First-principles data

* ordered GaTe0.5Se0.5 [Pnma]: PBEsol+D3 calculated band gap 0.33 eV; vs expt.: GaTe0.5Se0.5 (alloy, monoclinic, C2/m): band gap 1.8 eV (nanostructure, photoluminescence)
* Sc3RhNi2Sn3, (10-10) film, about 13 Å thick (on the ordered crystal's own axes), with Hf for the outermost Sc: GGA-PBEsol mean distance to the nearest neighbour 2.636 Å, height between the outermost atoms 10.84 Å, distance from a replaced site to the nearest atom of the rest of the film 2.619 Å
* AgAu4In [C2]: BLYP (remark: doubtful: it includes the strain energy of another functional's geometry) energy of mixing from Ag5In and Au5In in the R32 structure -33.29 meV/atom
* CsSrTeF [P4/nmm]: GGA-PBEsol density 5.022 g/cm³, mean distance to the nearest neighbour 3.018 Å, lattice constant a 4.798 Å, lattice constant c 10.54 Å, mean distance from Sr to its 4 nearest neighbours 2.573 Å
* ordered FeCoPd2As1.5P0.5 [Fmm2]: GGA-PBEsol longitudinal speed of sound in a polycrystal 5.160 km/s, transverse speed of sound in a polycrystal 2.259 km/s, elastic Debye temperature 321.4 K
* (10-10) PbSnSSe surface [R-3m], 4.8 Å thick: rSCAN (remark: doubtful: a label or description may not fit the structure that was computed) calculated smallest direct gap 0.851 eV
* (101) ThFe2Ge2 surface [I4/mmm], 7.5 Å thick: HSE03 (remark: doubtful: the cells may differ in a second way, such as a distortion that only some of them made, so their differences needn't come from the stated change) work function 4.54 eV
* (101) Nb5VW4 surface [P4/mmm], 6.3 Å thick: r²SCAN+rVV10 surface energy 3.66 J/m²
* Rb4MnBr6 [R-3c], H(i)[0], calculated in a cell of 44 atoms: LDA calculated widest gap near the Fermi level 1.927 eV, calculated gap between filled and empty levels 1.927 eV
* Y3Zr3TaN8 [R-3m], neutral Ta-on-Zr antisite, 30-atom cell, from the pure elements: r²SCAN+rVV10 formation energy 1.66 eV
* scandium tantalate [P2/m], nanosheet, 3L: r²SCAN calculated band gap 4.01 eV
* Hf2ZnIn, (110) surface slab, approximately 8 Å thick: HSE06 work function 3.95 eV
* α-Cu3V2O8 [P-1], Fe substituting for Cu (5-fold site), 1 in 6: r²SCAN calculated widest gap near the Fermi level 0.461 eV, calculated gap between filled and empty levels 0.000 eV; vs expt.: undoped Cu3V2O8 (P-1): band gap 2.18 eV (powder, diffuse reflectance)
* Ti2PdSi2 [P4/mbm], V(Pd)[0], 30-atom supercell, referenced to the pure elements: SCAN (remark: doubtful: it includes the strain energy of another functional's geometry) formation energy 3.38 eV
* Zr3NbTe8 [R-3m]: HSE06+D3(BJ) (remark: doubtful: it includes the strain energy of another functional's geometry) formation energy -0.84 eV per atom
* Ag4Zn5 [I4/mmm]: r²SCAN density of states within about 0.4 eV of the Fermi level 0.231 states/eV per atom
* (101) Mg2GeSe4 surface [I-42m], 10.5 Å thick: GGA-PBEsol surface energy 0.30 J/m²
* Hf2PdSi2 [Immm], Al(Si), 1 out of 16: r²SCAN substitution energy 0.88 eV
* (110) FeCo2Pt surface [P4mm], 3.7 Å thick: HSEsol calculated band gap 0.00 eV
* (11-20) Zn2InSb2 surface [P-3m1], 6.5 Å thick: r²SCAN+SOC (remark: doubtful: it includes the strain energy of another functional's geometry) surface energy 0.47 J/m²
* ordered Mg0.25Zn0.75Se0.25Te0.75 [Pmm2], V(Te)[0] (next to 4 Zn), 32-atom supercell, referenced to the pure elements: GGA-PBEsol formation energy 3.15 eV
* Y2V2O7 [C2/m], Cl substituting for O (site 3 of 3), 1 in 21: r²SCAN+D3(BJ)-ATM calculated widest gap near the Fermi level 2.322 eV, calculated gap between filled and empty levels 0.413 eV
* Pd3Se [Cmcm], (110) surface, 13.6 Å film: HISS calculated band gap 0.00 eV
* Mg5Zr2Ta2 [Immm]: AM05 (remark: doubtful: it includes the strain energy of another functional's geometry) formation energy 0.14 eV per atom